DFT results

| Formula | Symmetry | System | Functional | Remark | Result | observed |
|---|---|---|---|---|---|---|
| Te₈O | C2, monoclinic | - | GGA-PBEsol | - | lowest zone-centre optic mode frequency (negative when imaginary) 27.85 1/cm | - |
| Cd₃Br₄Cl₂ | P-1, triclinic | -1.2% (100) biaxial strain | r2SCAN+D3(BJ) | - | mean atomic volume 27.3 A^3/atom | - |
| rock-salt TiN | Fm-3m, cubic | - | GGA-PBEsol | - | mean atomic volume 9.3 A^3/atom | volume = 9.51 Å³/atom (diffraction) |
| BaMg4La | F-43m | - | r2SCAN meta-GGA | doubtful: it includes the strain energy of another functional's geometry | enthalpy of formation -0.08 eV atom⁻¹ | - |